Calculated properties

Compound; Symmetry; System; observed; Functional; Remark; Result
ordered In0.5Ga0.5Se; No. 186; Sn replacing Ga (SnGa), biaxial ε_∥ = -1.5% on (0001), doping level 1/8; -; PBE+D3(BJ); doubtful; calculated largest gap near E_F 0.445 eV
ferroelectric lithium niobate; No. 161; Cl replacing O (ClO), site fraction 1/24; undoped LiNbO3 (R3c): optical gap 3.7 eV (single crystal); r²SCAN+D3(BJ); -; "calculated largest gap near E_F 3.356 eV; calculated gap between the highest occupied and lowest unoccupied levels 0.085 eV"
ordered AlIn0.5Ga0.5O3; No. 146; -; -; r²SCAN0; -; "calculated largest gap near E_F 6.105 eV; calculated gap between the highest occupied and lowest unoccupied levels 6.105 eV"
ordered Ge0.875Si0.125; No. 12; -; -; HSE06@PBE; -; "calculated largest gap near E_F 0.709 eV; calculated gap between the highest occupied and lowest unoccupied levels 0.709 eV"
A-type scandium oxide; -; -; Sc2O3 (Ia-3): band gap 5.7 eV; PBEsol0; -; "calculated largest gap near E_F 5.887 eV; calculated gap between the highest occupied and lowest unoccupied levels 5.887 eV"
Bi3SbTe6; No. 8; neutral native Te interstitial (Te(i)), 30-site supercell; -; r²SCAN+D3(BJ); -; "calculated largest gap near E_F 0.495 eV; calculated gap between the highest occupied and lowest unoccupied levels 0.495 eV"
GaAlN2; P3m1; -; -; HSE06@PBE; -; "calculated largest gap near E_F 4.132 eV; calculated gap between the highest occupied and lowest unoccupied levels 4.132 eV"
Ge2Sc2Te5; No. 164; neutral H interstitial (H(i)), 36-site supercell; -; rVV10; -; "calculated largest gap near E_F 0.497 eV; calculated gap between the highest occupied and lowest unoccupied levels 0.497 eV"
Sn4S5Se3; P3m1; neutral S vacancy (site 1 of 5), 36-atom cell; undoped SnS1.25Se0.75 (alloy, P-3m1): optical gap 1.71 eV (300 K, piezoreflectance); hybrid DFT (HSE06); -; "calculated largest gap near E_F 1.286 eV; calculated gap between the highest occupied and lowest unoccupied levels 1.286 eV"
Sb2SSeTe; -; sheet; -; DFT-PBE; -; "calculated largest gap near E_F 0.969 eV; calculated gap between the highest occupied and lowest unoccupied levels 0.969 eV"
ordered Hf0.5Zr0.5SiO4; No. 119; B replacing Si (BSi) (site 2 of 2), site fraction 1/8; -; DFT-PBE; -; "calculated largest gap near E_F 4.486 eV; calculated gap between the highest occupied and lowest unoccupied levels 0.161 eV"
In3Al3AsSb5; No. 25; Ga replacing In (GaIn) (site 3 of 3), site fraction 1/6; -; HSE06+D3(BJ)-ATM; -; "calculated largest gap near E_F 1.001 eV; calculated gap between the highest occupied and lowest unoccupied levels 1.001 eV"
Zn3SeTe2; No. 156; -; -; DFT-PBE; -; "calculated largest gap near E_F 0.540 eV; calculated gap between the highest occupied and lowest unoccupied levels 0.540 eV"
zinc aluminate spinel; No. 227; -; -; HSE03; -; "calculated largest gap near E_F 5.700 eV; calculated gap between the highest occupied and lowest unoccupied levels 5.700 eV"
ordered W0.5Mo0.5Se1.75Te0.25; No. 8; neutral F interstitial (F(i)), 24-site supercell; -; DFT (r2SCAN); -; "calculated largest gap near E_F 0.799 eV; calculated gap between the highest occupied and lowest unoccupied levels 0.000 eV"
beta-silicon nitride; No. 176; Se replacing N (SeN) (site 1 of 2), site fraction 1/16; undoped Si3N4 (amorphous): band gap 5.0 eV (stoichiometric); optB86b-vdW; doubtful; calculated largest gap near E_F 1.312 eV
ordered Sc0.5In0.5N; No. 12; -; -; DFT-PBE; -; "calculated largest gap near E_F 1.488 eV; calculated gap between the highest occupied and lowest unoccupied levels 1.488 eV"
ordered Ge1.5Si1.5N4; No. 6; C replacing N (CN) (site 4 of 8), site fraction 1/16; -; DFT-PBEsol; -; "calculated largest gap near E_F 2.359 eV; calculated gap between the highest occupied and lowest unoccupied levels 0.458 eV"
zinc metastannate; No. 155; -; ZnSnO3 (phase not stated): band gap 3.5 eV (1e+20 carriers per cm³); mBJ; -; "calculated largest gap near E_F 2.808 eV; calculated gap between the highest occupied and lowest unoccupied levels 2.808 eV"
GeC7; P-43m; neutral C vacancy (next to 3 C and 1 Ge), 32-atom cell; -; DFT (LDA); -; "calculated largest gap near E_F 1.282 eV; calculated gap between the highest occupied and lowest unoccupied levels 0.000 eV"
zinc-blende silicon carbide; -; neutral Si vacancy (VSi), 54-site supercell; undoped SiC (cubic, F-43m): band gap 2.39 eV (300 K); AM05; -; "calculated largest gap near E_F 0.401 eV; calculated gap between the highest occupied and lowest unoccupied levels 0.000 eV"
CdPSe3; R-3; -; band gap 2.29 eV; DFT (LDA); -; "calculated largest gap near E_F 0.950 eV; calculated gap between the highest occupied and lowest unoccupied levels 0.950 eV"
ordered CdS0.625Se0.375; No. 156; -; -; r²SCAN+rVV10; -; "calculated largest gap near E_F 1.060 eV; calculated gap between the highest occupied and lowest unoccupied levels 1.060 eV"
SiGe3C4; P-43m; Bi substituting for Si, 1 in 4; -; optB88-vdW; doubtful: the moment doesn't fit the electron count, so bands are partly filled on this k-mesh; "calculated largest gap near E_F 1.596 eV; calculated gap between the highest occupied and lowest unoccupied levels 0.000 eV"
cesium oxide; No. 58; -; Cs2O (R-3m): band gap 1.65 eV (powder, 4.2 K, optical absorption); HSE06@PBE; -; "calculated largest gap near E_F 2.417 eV; calculated gap between the highest occupied and lowest unoccupied levels 2.417 eV"
Ge2CO2; No. 119; neutral O vacancy (VO), 25-site supercell; -; HSE06@PBE; -; "calculated largest gap near E_F 1.982 eV; calculated gap between the highest occupied and lowest unoccupied levels 1.982 eV"
ordered AlAs0.5Sb0.5; No. 156; -; -; LDA (VWN); -; "calculated largest gap near E_F 0.320 eV; calculated gap between the highest occupied and lowest unoccupied levels 0.320 eV"
manganese(II) oxide; No. 166; neutral Mn vacancy (VMn), 28-site supercell; undoped MnO (Fm-3m): band gap 3.6 eV (298 K); r²SCAN+rVV10; -; "calculated largest gap near E_F 1.422 eV; calculated gap between the highest occupied and lowest unoccupied levels 0.000 eV"
GeHf2O6; No. 21; N replacing O (NO) (next to 2 Hf), 16.7% N substitution; -; PBE0; doubtful; calculated largest gap near E_F 2.758 eV
AlGa3O6; Cm; -; Al0.5Ga1.5O3 (alloy, monoclinic beta, C2/m): band gap 5.15 eV (film, XPS energy loss onset); HSE06@PBE; -; "calculated largest gap near E_F 4.491 eV; calculated gap between the highest occupied and lowest unoccupied levels 4.491 eV"
ordered In0.6Ga0.4As; No. 8; -; -; HSEsol; -; "calculated largest gap near E_F 0.517 eV; calculated gap between the highest occupied and lowest unoccupied levels 0.517 eV"
magnesium cadmium zinc telluride (MgCdZnTe3); No. 156; -; -; mBJ; -; "calculated largest gap near E_F 2.091 eV; calculated gap between the highest occupied and lowest unoccupied levels 2.091 eV"